Computed values

crystal & symmetry & system & observed & functional & remark & net magnetization [μB per atom] \\
\hline
ZrFeSi2 & Immm & - & - & PBE & - & 0.03 \\
tetragonal InCo$_2$Ge$_6$ & P4/mbm & - & - & PBE & - & 0.00 \\
MnFePdNi5 & P4/mmm & - & - & PBE & - & 1.23 \\
KCeHf2O6 & Amm2 & at 15 GPa & - & PBEsol & - & 0.10 \\
rhombohedral Fe$_3$TeO$_6$ & R3 & uniaxial strain ε = -0.75% along [0001] & - & PBE & - & 0.42 \\
orthorhombic VZrHfN$_3$ & Imm2 & +2% isotropic strain within the (001) plane & - & TPSS & - & 0.27 \\
BaYMn2O5 & P4/mmm & under uniaxial strain of +2.4% in the [001] direction & unstrained BaYMn2O5 (P4/nmm): saturation moment per atom 0.1056 μB (powder, magnetization) & LDA (VWN) & not the ground state & 0.86 \\
RhCo & R-3m & at 8 GPa & - & PBE+rVV10L & - & 1.01 \\
trigonal ordered Zr$_{0.5}$Ti$_{0.5}$Cl$_3$ & P$\bar{3}$1m & - & - & rev-vdW-DF2 & - & 0.07 \\
orthorhombic Fe$_3$MoB$_3$ & Cmcm & - & - & PBE & - & 0.71 \\
orthorhombic HfMnRbF$_7$ & Cmcm & - & - & r²SCAN & - & 0.50 \\
trigonal CrNbTiN$_3$ & P$\bar{3}$m1 & ordered, space group P$\bar{3}$m1, 33% unlike pairs & - & LDA & - & 0.29 \\
tetragonal FeI$_2$ & P4/mmm & cell parameters taken from CuI$_2$ & - & PBE+D3(BJ) & - & 1.15 \\
RbAgCrF6 & Imma & - & - & r²SCAN & - & 0.30 \\
D03 Mn$_3$Si & - & - & - & r²SCAN & - & 0.75 \\
trigonal Cr$_2$VLi$_6$F$_{18}$ & P$\bar{3}$m1 & - & - & r²SCAN & - & 0.18 \\
monoclinic H$_4$MnO$_2$Br$_2$ & C2/m & - & - & PBEsol & not the ground state & 0.56 \\
TiVO4 & P21/m & -4.5% biaxial strain in the (100) plane & - & PBE & - & 0.17 \\
orthorhombic ZnGeVO$_4$ & Pnma & - & - & PBE+U & - & 0.00 \\
hexagonal FeSe & P6$_3$/mmc & - & - & HSE06 & - & 1.98 \\
orthorhombic MnTiCaSrO$_6$ & Pmmm & ε$_{biax}$ = +1.5% in the (001) plane, all other strains zero & - & PBEsol & - & 0.30 \\
orthorhombic CrTiO$_4$ & Pmn2$_1$ & [010]–[001] shear strain: +2.25% & - & r²SCAN & - & 0.33 \\
rhombohedral AlFeSc$_2$O$_6$ & R3 & - & - & PBEsol & - & 0.50 \\
hexagonal FeGe & - & FM & FeGe (cubic B20, P213): saturation moment per atom 0.5 μB & PBEsol & - & 0.66 \\